DFT results

* HgGeSb2 in R-3m, on the lattice of InGeSb2: LAK theoretical band gap 0.00 eV
* RbAg2YCl6 in R-3, No. 148: r2SCANh+SOC theoretical smallest direct gap 4.587 eV
* Na2CsNbO4 in I-42m: hybrid DFT (HSE06) theoretical smallest direct gap 5.460 eV
* CuScSe2 in I-42d, No. 122: hybrid DFT (HSE06) theoretical smallest direct gap 2.400 eV, hole mass (harmonic mean over directions) 1.622 m_e
* PtB in Cmcm: PET-OMat-S (machine-learned potential) (remark: without LO-TO splitting) top optical phonon 721 cm⁻¹
* KSrHgAs in F-43m, No. 216: DFT (LDA) (remark: doubtful) mean electron mass 0.18 electron masses
* NiAs-type SnCu in P63/mmc, -1.2% biaxial strain in the (10-10) plane: DFT (PBEsol) (remark: without LO-TO splitting) top optical phonon 251 cm⁻¹
* VCu3 in Pm-3m: DFT (r2SCAN) volume 12.6 Å³ per atom
* BaCu3O4 in Cmmm, No. 65, uniaxial [001] strain of +4.5%, laterally clamped: hybrid DFT (HSE06) (remark: doubtful) largest spin moment on one atom 0.646 μB
* SrCu2O2 in I41/amd, No. 141, +2% strain applied along the [001] axis: DFT (r2SCAN) lattice constant a 5.408 Å, lattice constant c 9.991 Å, density 5.608 g/cm³, mean distance to the nearest neighbour 1.972 Å, shortest distance from Sr to its first shell of neighbours 2.498 Å, longest distance from Sr to its first shell of neighbours 2.704 Å [measured: unstrained SrCu2O2 (I41/amd): a = 5.469, c = 9.826 Å (powder), density 5.54 g/cm³ (single crystal, X-ray density, X-ray diffraction)]
* KNaCdTe2 in I-4m2, No. 119: PET-OMAD-S (machine-learned potential) shear modulus (Hill average) 4.63 GPa, Young's modulus (Hill average) 12.78 GPa, elastic constant C11 37.25 GPa, elastic constant C12 9.33 GPa, elastic constant C13 8.75 GPa, elastic constant C33 33.42 GPa
* Ca2AgIn in P4/mmm, No. 123: DFT (r2SCAN) energy of formation -0.42 eV per atom
* Sr2Ga3Ge in Pmm2: PET-OMat-S (machine-learned potential) volume 25.9 Å³ per atom
* NbVW2 in Fm-3m, No. 225: PET-OMAD-S (machine-learned potential) shear modulus (Hill average) 61.05 GPa, Young's modulus (Hill average) 167.9 GPa, elastic constant C11 321.9 GPa, elastic constant C12 176.5 GPa, elastic constant C44 54.31 GPa, Poisson's ratio (Hill average) 0.376
* Co4MnFe3 in Im-3m: MEAM (force field) shear modulus (Hill average) 73.93 GPa, Young's modulus (Hill average) 198.2 GPa, highest zone-centre vibration of the computed cell 306.9 cm⁻¹, energy of mixing from CoFe and CoMn in the Pm-3m structure -7.166 meV/atom, Poisson's ratio (Hill average) 0.341, longitudinal speed of sound in a polycrystal 6.107 km/s
* Ta2VMoGa2 in P-4m2, on the lattice of Hf2VMoGa2: DFT (PBEsol) density of states within about 0.2 eV of the Fermi level 0.431 states/eV per atom
* P2OS2 in Cmc21: DFT (PBEsol) theoretical band gap 1.18 eV
* Mg2Zn2SnGeO8 in C2/m, No. 12: DFT (r2SCAN) density 5.445 g/cm³, mean distance to the nearest neighbour 1.948 Å, lattice constant a 10.38 Å, lattice constant b 5.935 Å, lattice constant c 6.058 Å, β of the conventional cell 125.4 °
* ordered LiIn0.75Ga0.25 in P4/mmm, No. 123: PET-OMat-S (machine-learned potential) (remark: doubtful: it relaxed to a cell whose proportions differ from the given one's by over 8%) volume 18.7 Å³ per atom
* ZnNiSb2 in P-3m1: DFT (r2SCAN) density of states within about 0.2 eV of the Fermi level 0.382 states/eV per atom, mean Fermi velocity 6.165 10⁵ m/s, Drude plasma energy (mean over directions) 4.913 eV, Drude plasma energy (in the basal plane) 5.138 eV, Drude plasma energy (along c) 4.428 eV, resistivity times mean free path, ρλ (mean over directions) 15.41 10⁻¹⁶ Ω m²
* Mn2Co4In3Ga3 in I4/mmm, No. 139: DFT (r2SCAN) (remark: doubtful) highest zone-centre vibration of the computed cell 240.5 cm⁻¹, energy of mixing from MnCo2Ga3 and MnCo2In3 in the P4/mmm structure 68.82 meV/atom
* Ag2In2SeS3 in C2, +1% biaxial strain in the (001) plane: DFT (PBEsol) lowest optical phonon at the zone centre (negative if imaginary) 30.36 cm⁻¹
* AlInSe4 in C2/m: HSE06+D3(BJ) (remark: doubtful: it includes the strain energy of another functional's geometry) energy of mixing from InSe2 and AlSe2 in the C2/m structure 22.22 meV/atom
* VNi2 in Cmcm, No. 63: DFT (r2SCAN) volume 11.2 Å³ per atom [measured: VNi2 (Immm): volume 11.57 Å³/atom (diffraction)]